When cubic Al$_2$BeO$_4$ (Fd$\bar{3}$m) is calculated with r2SCAN, the average volume per atom is 8.1 A^3/atom. In experiments on Al2BeO4 (Pnma), the volume is 8.16 Å³/atom (diffraction).

We ran anisotropic Eliashberg theory in r²SCAN on cubic Sc$_8$CO$_7$ (Fm$\bar{3}$m) (spin-orbit: if heavy) and found that its anisotropic Eliashberg Tc with the r2SCAN functional (incl. SOC correction, if any) is 6.2 K.